Calculated properties

Calculations on InSbS₂ (#12) with DFT-PBEsol yield an E_f of -0.38 eV/atom.

Calculations on NbRu₄Ge₃ (#139) with DFT-PBEsol yield an E_f of -0.29 eV/atom.

Calculations on Ta2Ru3IrCo2 (Pmm2) with DFT-r2SCAN yield an E_f of -0.25 eV/atom.

Calculations on CoSeCl (#12) with RPA@r2SCAN yield an E_f of -0.56 eV/atom.

Calculations on VPt (#123) with DFT-r2SCAN yield an E_f of -0.62 eV/atom.

Calculations on BaMgAu (#129) with r2SCAN+rVV10 (remark: doubtful: it includes the strain energy of another functional's geometry) yield an E_f of -0.57 eV/atom.

With DFT-PBEsol, we obtain for Ti₂SiMoC₄ (#156) an E_f of 0.03 eV/atom.

Calculations on NaRhSe₂ (#166) with DFT-r2SCAN yield an E_f of -0.84 eV/atom.

Calculations on Na₃AsS₄ (#217) with r2SCAN+D3(BJ)-ATM yield an E_f of -1.00 eV/atom.

With vdW-DF-C09, we obtain for rutile TiO2 (P42/mnm) an E_f of -3.38 eV/atom. In experiments on it, the formation enthalpy is -943.9 kJ/mol, or -3.261 eV/atom (298 K, CODATA review of thermochemical data).

With RPA@r2SCAN, we obtain for TlHCl2 (P21/m) (remark: doubtful: it includes the strain energy of another functional's geometry) an E_f of -0.84 eV/atom.

Calculations on SnI₂O₃S₂ (#152) with r2SCAN+D3(BJ) yield an E_f of -0.69 eV/atom.

Calculations on NbNiPt (#28) with DFT-r2SCAN yield an E_f of -0.33 eV/atom.

Calculations on Bi₂ScS₄I (#12) with BLYP (remark: doubtful: it includes the strain energy of another functional's geometry) yield an E_f of -0.83 eV/atom.

Calculations on HfSi₃O₈ (#12) with revTPSS (remark: doubtful: it includes the strain energy of another functional's geometry) yield an E_f of -2.81 eV/atom.

Calculations on Cd4SSe2Te (P-4m2) with mBEEF (remark: doubtful: it includes the strain energy of another functional's geometry) yield an E_f of -0.65 eV/atom.